Calculated properties

## C<sub>5</sub>H<sub>4</sub>N<sub>2</sub>O<sub>2</sub> (P2<sub>1</sub>/m, no. 11), at p = 3 GPa
r²SCAN+rVV10 results
remark: doubtful
electron effective mass: 2.94 m_e

## NaHSe (P4mm, no. 99)
HSE06+D3(BJ) results
remark: doubtful: it includes the strain energy of another functional's geometry
energy relative to the P4/nmm structure: 67.27 meV/atom

## hexagonal close-packed Ru, biaxial ε<sub>∥</sub> = -1.6%, (0001) plane
SCAN results
volume: 13 Å³/atom
experimental value: unstrained Ru (P63/mmc): volume = 13.55 Å³/atom (diffraction)

## chalcopyrite MgSiAs<sub>2</sub>
PBEsol+D3(BJ) results
median energy of the optical transitions: 3.974 eV

## FeNi<sub>3</sub> (I4/mmm, no. 139)
SevenNet-l3i5 (machine-learned potential) results
shear modulus (Hill average): 72.48 GPa
Young's modulus (Hill average): 189.0 GPa
elastic constant C11: 211.2 GPa
elastic constant C12: 140.2 GPa
elastic constant C13: 129.9 GPa
elastic constant C33: 223.1 GPa

## Mg4ZnSeTe4 (I-4m2)
PBEsol results
remark: doubtful
lattice constant c: 31.37 Å

## SrPO<sub>3</sub> (I4/mmm, no. 139)
PBEsol results
remark: without LO-TO splitting
highest zone-center phonon: 670 cm-1

## SnGeCSi<sub>5</sub> (P222, no. 16), uniaxial strain ε = -3% along [001]
PBEsol results
volume: 19 Å³/atom

## ZrSn<sub>4</sub>S<sub>7</sub>Se<sub>3</sub> (P3m1, no. 156)
GW (G₀W₀@HSE06) results
calculated band gap: 1.5 eV

## CuSbF<sub>6</sub> (Fm-3m, no. 225)
RPA@r²SCAN results
formation energy: -2.0 eV/atom

## Mg<sub>2</sub>RuH<sub>6</sub> (Fm-3m, no. 225)
HSE06 results
volume: 8 Å³/atom

## CaAg<sub>2</sub>Si<sub>2</sub> (I4/mmm, no. 139), biaxial ε<sub>∥</sub> = -1.2%, (100) plane
r²SCAN results
lattice constant c: 10.42 Å
density: 5.527 g/cm³
mean distance to the nearest neighbour: 2.576 Å
shortest distance from Ag to its first shell of neighbours: 2.573 Å
longest distance from Ag to its first shell of neighbours: 2.591 Å
strain normal to the (100) plane: 0.843 %

## Sc<sub>6</sub>Sn<sub>2</sub>C (P-3m1, no. 164)
PBEsol results
formation energy: -0.7 eV/atom

## TiNbNi<sub>2</sub>Cu<sub>2</sub> (P-3m1, no. 164), fixed TiNbNi<sub>2</sub>Zn<sub>2</sub> cell
v2-sregTM results
density of states within about 0.2 eV of the Fermi level: 0.975 states/eV per atom

## TlSnSbBr<sub>6</sub> (P312, no. 149)
HSE06 results
volume: 39 Å³/atom

## SrAg<sub>6</sub>F<sub>8</sub> (R-3, no. 148)
PET-MAD-S 1.6 (machine-learned potential) results
elastic constant C44: 26.68 GPa
Poisson's ratio (Hill average): 0.415
longitudinal speed of sound in a polycrystal: 3.509 km/s
transverse speed of sound in a polycrystal: 1.336 km/s
elastic Debye temperature: 180.6 K

## BaF2 (P63/mmc)
TPSSh results
onset of strong absorption (10 per μm): 8.236 eV
reflectance at 589 nm: 5.432 %
refractive index at 589 nm: 1.608
extinction coefficient at 589 nm: 0.000
refractive index at 193 nm: 1.751
extinction coefficient at 193 nm: 0.000
experimental value: BaF2 (Fm-3m): refractive index = 1.458 (at 4000 nm)

## Co<sub>5</sub>Ni<sub>2</sub>Si<sub>2</sub>Ge<sub>2</sub> (P3m1, no. 156), uniaxial strain ε = +2% along [11-20]
PBEsol results
density of states within about 0.4 eV of the Fermi level: 0.931 states/eV per atom
spin polarisation near the Fermi level: -5.71 %
largest spin moment on one atom: 0.184 μB
energy relative to the unstrained cell: 2.585 meV/atom
uniaxial stress, positive in tension: 3.787 GPa

## GeCl<sub>3</sub>F<sub>3</sub>Si (C2/m, no. 12), at p = 2 GPa
HSE06+D3 results
longest distance from Si to its first shell of neighbours: 2.002 Å
change in volume: -16.36 %

## Sr<sub>3</sub>RuFe<sub>2</sub>Se<sub>9</sub> (P-3m1, no. 164)
r²SCAN results
density of states within about 0.4 eV of the Fermi level: 0.688 states/eV per atom
spin polarisation near the Fermi level: -36.18 %
largest spin moment on one atom: 3.368 μB

## In<sub>3</sub>Al<sub>2</sub>Sb<sub>3</sub>P<sub>2</sub> (C2/m, no. 12)
MGGAC results
remark: doubtful
density of states within about 0.2 eV of the Fermi level: 0.272 states/eV per atom

## CsAsH<sub>4</sub> (C2, no. 5)
DD-r²SCANH results
calculated band gap: 3.4 eV

## C<sub>10</sub>H<sub>4</sub>Br<sub>2</sub>N<sub>4</sub>S<sub>4</sub> (P2<sub>1</sub>/c, no. 14), at p = 4 GPa
HSE06+D3(BJ) results
remark: without LO-TO splitting
highest zone-center phonon: 3298 cm-1

## HfNb2P (Cmcm), at 10 GPa
BEEF-vdW results
calculated band gap: 0.0 eV